Computed values

We ran DFT (r2SCAN) on NbW3 (P4/mmm, #123) and found that its length of lattice vector a is 4.518 Å, its lattice parameter c is 3.196 Å, its crystallographic density Dx is 16.41 g/cm3, its avg. NN distance rNN is 2.767 Å and its average nearest-neighbor distance around W (CN = 8) is 2.767 Å.

When LaHg3Al (I4mm, #107) (under biaxial strain of -1% in the (001) plane) is calculated with DFT (r2SCAN), the length of lattice vector a is 4.586 Å, the lattice parameter c is 11.38 Å, the crystallographic density Dx is 10.66 g/cm3, the avg. NN distance rNN is 2.770 Å, the min. La–1NN distance is 3.451 Å and the distance from lanthanum to the furthest atom in its first coordination sphere is 3.755 Å.

We ran DFT (r2SCAN) on Sc2Zn (Cmcm, #63) and found that its length of lattice vector a is 3.385 Å, its length of lattice vector b is 15.12 Å, its lattice parameter c is 4.799 Å, its crystallographic density Dx is 4.199 g/cm3 and its avg. NN distance rNN is 2.851 Å.

We ran DFT (r2SCAN) on MnFe2Co3 (P4/mmm, #123) (under biaxial strain of -1.2% in the (110) plane) and found that its length of lattice vector a is 2.834 Å, its lattice parameter c is 8.453 Å, its crystallographic density Dx is 8.400 g/cm3, its avg. NN distance rNN is 2.416 Å, its min. Co–1NN distance is 2.397 Å and its distance from cobalt to the furthest atom in its first coordination sphere is 2.951 Å.

We ran DFT (r2SCAN) on HfZrMoZn (P4mm) and found that its length of lattice vector a is 3.393 Å, its lattice parameter c is 6.402 Å, its crystallographic density Dx is 9.713 g/cm3 and its avg. NN distance rNN is 2.860 Å.

When ordered Ba0.5Ca0.5AuAg (C2/m, #12) is calculated with DFT (r2SCAN), the length of lattice vector a is 8.282 Å, the length of lattice vector b is 4.785 Å, the lattice parameter c is 7.792 Å, the crystallographic density Dx is 8.464 g/cm3, the avg. NN distance rNN is 2.965 Å and the average nearest-neighbor distance around Ba (CN = 14) is 3.645 Å.

When Ti4Fe (I4/m, #87) (under biaxial strain of -0.8% in the (001) plane) is calculated with DFT (r2SCAN), the length of lattice vector a is 7.091 Å, the lattice parameter c is 3.016 Å, the crystallographic density Dx is 5.416 g/cm3, the avg. NN distance rNN is 2.546 Å, the min. Ti–1NN distance is 2.546 Å and the distance from titanium to the furthest atom in its first coordination sphere is 3.016 Å.

When MgS (F-43m) is calculated with DFT (r2SCAN), the length of lattice vector a is 5.662 Å, the crystallographic density Dx is 2.062 g/cm3, the avg. NN distance rNN is 2.452 Å and the average nearest-neighbor distance around Mg (CN = 4) is 2.452 Å. Measurements on it find a = 5.62 Å (zincblende). Measurements on MgS (cubic, Fm-3m) find a density of 2.68 g/cm³ (theoretical density).

We ran DFT (r2SCAN) on CaLaNi2Si4 (Amm2) (at 2 GPa) and found that its length of lattice vector a is 3.988 Å, its length of lattice vector b is 4.125 Å, its lattice parameter c is 16.61 Å, its crystallographic density Dx is 4.970 g/cm3, its avg. NN distance rNN is 2.499 Å and its min. Si–1NN distance is 2.272 Å.

When IrSn2 (Fm-3m) is calculated with DFT (r2SCAN), the length of lattice vector a is 6.368 Å, the crystallographic density Dx is 11.05 g/cm3, the avg. NN distance rNN is 2.758 Å and the average nearest-neighbor distance around Sn (CN = 4) is 2.758 Å. In experiments on it, a = 6.34 Å (fluorite, 298 K).

We ran DFT (r2SCAN) on zircon-type yttrium orthovanadate ([001] axis strained uniaxially by +0.5%) and found that its length of lattice vector a is 7.120 Å, its lattice parameter c is 6.328 Å, its crystallographic density Dx is 4.221 g/cm3, its avg. NN distance rNN is 1.810 Å, its min. V–1NN distance is 1.712 Å and its distance from vanadium to the furthest atom in its first coordination sphere is 1.712 Å. In experiments on unstrained YVO4 (I41/amd), the density is 4.23 g/cm³ (single crystal, 300 K). In experiments on unstrained YVO4 (zircon, I41/amd), a = 7.12, c = 6.29 Å.

When In5GaSe3S3 (P3m1) (+0.75% biaxial strain in the (0001) plane) is calculated with r2SCAN+D3(BJ), the length of lattice vector a is 3.929 Å, the lattice parameter c is 24.55 Å, the crystallographic density Dx is 4.943 g/cm3, the avg. NN distance rNN is 2.560 Å, the min. In–1NN distance is 2.534 Å and the distance from indium to the furthest atom in its first coordination sphere is 2.793 Å.

We ran DFT (r2SCAN) on CsPdBr3 (C2/m) (+4.5% biaxial strain in the (100) plane) and found that its length of lattice vector a is 7.184 Å, its length of lattice vector b is 11.35 Å, its lattice parameter c is 9.679 Å, its crystallographic density Dx is 4.064 g/cm3, its avg. NN distance rNN is 2.668 Å and its min. Br–1NN distance is 2.434 Å.

We ran DFT (r2SCAN) on PtPd2Si4 (R-3m, #166) (3 GPa) and found that its length of lattice vector a is 3.780 Å, its lattice parameter c is 26.39 Å, its crystallographic density Dx is 7.935 g/cm3, its avg. NN distance rNN is 2.452 Å and its mean Pd-site bond distance (CN = 8) is 2.530 Å.

We ran r2SCAN+D3(BJ) on WMoS3Se (P3m1) (at 2 GPa) and found that its length of lattice vector a is 3.184 Å, its lattice parameter c is 12.20 Å, its crystallographic density Dx is 7.052 g/cm3, its avg. NN distance rNN is 2.419 Å, its min. W–1NN distance is 2.398 Å and its distance from tungsten to the furthest atom in its first coordination sphere is 2.513 Å.

We ran DFT (r2SCAN) on ordered Hg0.2Cd0.8Se0.2Te0.8 (R3m, #160) (under biaxial strain of -0.75% in the (0001) plane) and found that its length of lattice vector a is 4.549 Å, its lattice parameter c is 56.37 Å, its crystallographic density Dx is 6.114 g/cm3, its avg. NN distance rNN is 2.775 Å, its min. Te–1NN distance is 2.813 Å and its distance from tellurium to the furthest atom in its first coordination sphere is 2.842 Å.

When B20 chromium monosilicide is calculated with DFT (r2SCAN), the length of lattice vector a is 4.558 Å, the crystallographic density Dx is 5.619 g/cm3 and the avg. NN distance rNN is 2.283 Å. Measurements on it find a = 4.607 Å (cubic T^4_1, powder, XRD) and a density of 5.38 g/cm³ (B20).

When NaYOsH6 (F-43m, #216) is calculated with DFT (r2SCAN), the length of lattice vector a is 7.029 Å, the crystallographic density Dx is 5.895 g/cm3, the avg. NN distance rNN is 1.880 Å, the min. Os–1NN distance is 1.707 Å and the distance from osmium to the furthest atom in its first coordination sphere is 1.707 Å.

When ordered Sc0.5In0.25Al0.25N (Cmmm, #65) is calculated with DFT (r2SCAN), the length of lattice vector a is 6.297 Å, the length of lattice vector b is 8.931 Å, the lattice parameter c is 3.129 Å, the crystallographic density Dx is 5.430 g/cm3 and the avg. NN distance rNN is 2.174 Å.

We ran r2SCAN+D3(BJ) on PtSnS4 (C2/m, #12) and found that its length of lattice vector a is 11.37 Å, its length of lattice vector b is 3.604 Å, its lattice parameter c is 6.218 Å, its crystallographic density Dx is 5.869 g/cm3, its avg. NN distance rNN is 2.420 Å and its average nearest-neighbor distance around Pt (CN = 6) is 2.396 Å.

When magnesium boron nitride (P4/mmm, #123) (under biaxial strain of -1.5% in the (001) plane) is calculated with hybrid DFT (HSE06), the length of lattice vector a is 3.034 Å, the lattice parameter c is 7.898 Å, the crystallographic density Dx is 2.872 g/cm3, the avg. NN distance rNN is 1.747 Å, the min. B–1NN distance is 1.336 Å and the distance from boron to the furthest atom in its first coordination sphere is 1.336 Å. Measurements on Mg3BN3 (hexagonal, Mg3BN3(I), low-pressure phase, P63/mmc) find a density of 2.39 g/cm³.

When BaTeI (Immm, #71) is calculated with DFT (r2SCAN), the length of lattice vector a is 4.909 Å, the length of lattice vector b is 6.710 Å, the lattice parameter c is 16.30 Å, the crystallographic density Dx is 4.847 g/cm3 and the avg. NN distance rNN is 3.275 Å.

When Nb3Au2 (I4/mmm) is calculated with DFT (r2SCAN), the length of lattice vector a is 3.402 Å, the lattice parameter c is 15.29 Å, the crystallographic density Dx is 12.63 g/cm3, the avg. NN distance rNN is 2.845 Å, the min. Au–1NN distance is 2.843 Å and the distance from gold to the furthest atom in its first coordination sphere is 3.402 Å. Experimentally, it has a = 3.38, c = 15.18 Å (diffraction).

We ran DFT (r2SCAN) on CaPtSiGe2 (I4mm, #107) and found that its length of lattice vector a is 4.378 Å, its lattice parameter c is 9.914 Å, its crystallographic density Dx is 7.140 g/cm3, its avg. NN distance rNN is 2.583 Å, its min. Pt–1NN distance is 2.326 Å and its distance from platinum to the furthest atom in its first coordination sphere is 2.507 Å.